Simulation summary

rock-salt thallous bromide [Fm-3m] by revPBE → atomic volume 42.2 Å^3/atom [observed: TlBr (Pm-3m): volume 31.52 Å³/atom (diffraction)]
CuGe [P6/mmm] by GGA-PBE → atomic volume 16.4 Å^3/atom
Li4GeCO6 [C2], at 12 GPa by r2SCAN meta-GGA → atomic volume 8.5 Å^3/atom
L12 PtNi3 [Pm-3m] by DFT-LDA → atomic volume 11.4 Å^3/atom
R-Nb2O5 [C2/m], +1% uniaxial strain along [010] by GGA-PBE → atomic volume 14.5 Å^3/atom [observed: unstrained Nb2O5 (C2/m): volume 14.64 Å³/atom (diffraction)]
MoSi2C3 [P3m1] by WC → atomic volume 11.3 Å^3/atom
ordered Ba0.5Sr0.5O [R-3m], -1.5% biaxial strain in the (0001) plane by MACE-MPA-0 (machine-learned potential) → atomic volume 19.2 Å^3/atom
alpha-tungstic oxide [P4/nmm], +0.75% uniaxial strain along [001] by PET-OMat-S (machine-learned potential) → atomic volume 14.4 Å^3/atom [observed: unstrained WO3 (P4/nmm): volume 13.83 Å³/atom (diffraction)]
ordered MoGe0.5Si1.5 [Aem2] by DFT-LDA → atomic volume 13.4 Å^3/atom
ZrTiO4 [P-4m2], at 20 GPa by PET-OMAD-S+D3(BJ) (machine-learned potential) → atomic volume 9.3 Å^3/atom
ordered CdSe0.625Te0.375 [P3m1], -3% biaxial strain in the (0001) plane by Stillinger-Weber (force field) → atomic volume 28.7 Å^3/atom
lead gallium oxide PbGa2O4 [Cc] by DFT-LDA → atomic volume 14.6 Å^3/atom [observed: PbGa2O4 (P1): volume 15.07 Å³/atom (diffraction)]
chromium molybdenum nitride CrMoN2 [P-3m1], +2.25% uniaxial strain along [1-100] by BLYP → atomic volume 9.7 Å^3/atom
Li4Ga4SSe7 [P3m1] by PBE+D3(BJ) → atomic volume 22.8 Å^3/atom
stishovite (silicon dioxide) [P42/mnm] by DFT-LDA → atomic volume 7.7 Å^3/atom [observed: volume 7.77 Å³/atom (diffraction)]
ordered Sc0.5In0.5N [P4/mmm] by r2SCAN meta-GGA → atomic volume 12.1 Å^3/atom